orthorhombic Y4SnTe2S (space group Imma, #74)
functional: HSE06
theoretical band gap: 0.0 eV

rhombohedral Li4PaNp3Te8 (space group R-3m, #166)
functional: r2SCAN+rVV10
theoretical band gap: 0.0 eV

triclinic C8H20AlN3 (space group P-1, #2)
functional: HSE06
theoretical band gap: 5.5 eV

orthorhombic YCu2Al5 (space group Immm, #71)
functional: r2SCAN
theoretical band gap: 0.0 eV

C16H18NPS2 (space group P-1)
functional: HSE06
theoretical band gap: 3.5 eV

Nb10Ge7 (space group P-31m)
functional: r2SCAN
theoretical band gap: 0.0 eV

monoclinic ZnGeN2 (space group P2_1/c, #14)
functional: HSE06
theoretical band gap: 3.0 eV
measured: ZnGeN2 (beta-NaFeO2-type orthorhombic, Pna21): band gap = 3.4 eV (powder, UV-vis diffuse reflectance)

triclinic Ac4MgCr3O12 (space group P-1, #2)
functional: r2SCAN+U
theoretical band gap: 0.2 eV

orthorhombic Ba2Sc2O5 (space group Ima2, #46)
functional: HSE06
theoretical band gap: 4.2 eV

Fr2CeCuCl6 (space group Fm-3m)
functional: HSE06
theoretical band gap: 3.9 eV

orthorhombic Ti4Fe2Si5 (space group Ibam, #72)
functional: HSE06
theoretical band gap: 0.0 eV

monoclinic Cs2Sc2PaSe6 (space group C2/m, #12)
functional: HSE06
theoretical band gap: 1.8 eV